Calculated properties

compound & symmetry & system & theory & remark & result & measured \\
\hline
RbO3Br & R3m & - & GGA-PBE & - & static dielectric constant 6.6 & - \\
AuZn$_{3}$ & Pm-3m, #221 & lattice parameters set to AuCu$_{3}$ values & r²SCAN & - & computed band gap 0.00 eV & unstrained AuZn3 (primitive cubic, Pm-3n): band gap 0 eV (a metal, no gap) \\
GaS & P63/mmc & started as NiAs type & PBE+D3(BJ) & - & density of states within about 0.2 eV of the Fermi level 0.300 states/eV per atom; mean Fermi velocity 7.489 10⁵ m/s; energy relative to the P63/mmc structure 243.3 meV/atom & - \\
Bi$_{3}$GaBr$_{3}$ & Pm-3m, #221 & - & GGA-PBE & - & bulk modulus 37 GPa & - \\
thortveitite-type lutetium pyrosilicate & - & -1.2% axial strain in the [100] direction & GGA-PBEsol & - & lattice constant a 6.664 Å; lattice constant b 8.871 Å; lattice constant c 4.765 Å; density 6.248 g/cm³; mean distance to the nearest neighbour 1.737 Å; shortest distance from O to its first shell of neighbours 1.629 Å & Lu2Si2O7 (C2/m): a = 6.762, b = 8.835, c = 4.711 Å (293 K, X-ray diffraction, on the paper's own axes); unstrained Lu2Si2O7 (thortveitite type, monoclinic, C2/m): density 6.23 g/cm³ \\
ordered MgS$_{0.8}$Se$_{0.2}$ & Imm2, #44 & - & DFT-LDA & - & computed band gap 2.56 eV & - \\
ScLuO$_{3}$ & P3m1, #156 & - & GGA-PBE & - & formation energy -3.40 eV per atom & - \\
Ga3V3N8 & Pm & - & r²SCAN & doubtful & mean electron effective mass 1.02 electron masses & - \\
ZnSnN$_{2}$ (zinc tin nitride) & P3m1, #156 & - & PET-OMat-S (machine-learned potential) & - & volume 14.0 Å³ per atom & - \\
CuMnO$_{2}$ & P-1, #2 & (100) plane strained biaxially by -1.2% & GGA-PBEsol & - & volume 11.0 Å³ per atom & unstrained CuMnO2 (C2/m): volume 11.38 Å³/atom (diffraction) \\
Pb$_{2}$Si$_{4}$C$_{3}$Ge$_{3}$ & P3m1, #156 & - & rSCAN & - & density of states within about 0.4 eV of the Fermi level 0.185 states/eV per atom & - \\
vacancy-ordered double perovskite cesium hexabromostannate & - & - & GGA-PBEsol & without LO-TO splitting & highest zone-center phonon frequency 206 cm⁻¹ & highest zone-centre phonon 222 cm⁻¹ (298 K, nu3 (t1u) mode) \\
LuAgV$_{4}$O$_{12}$ & P-1, #2 & (001) plane strained biaxially by +1% & PBEsol+U & - & computed band gap 1.77 eV & - \\
CdMgAsCl & P-6m2, #187 & - & SevenNet-0 (machine-learned potential) & doubtful: it includes the strain energy of another functional's geometry & formation energy -0.69 eV per atom & - \\
AlInO$_{3}$ & R3c, #161 & - & GGA-PBEsol & - & mean electron effective mass 0.30 electron masses & - \\
Fe2CoPtNi4 & Pmm2 & - & GGA-PBEsol & - & volume 11.3 Å³ per atom & - \\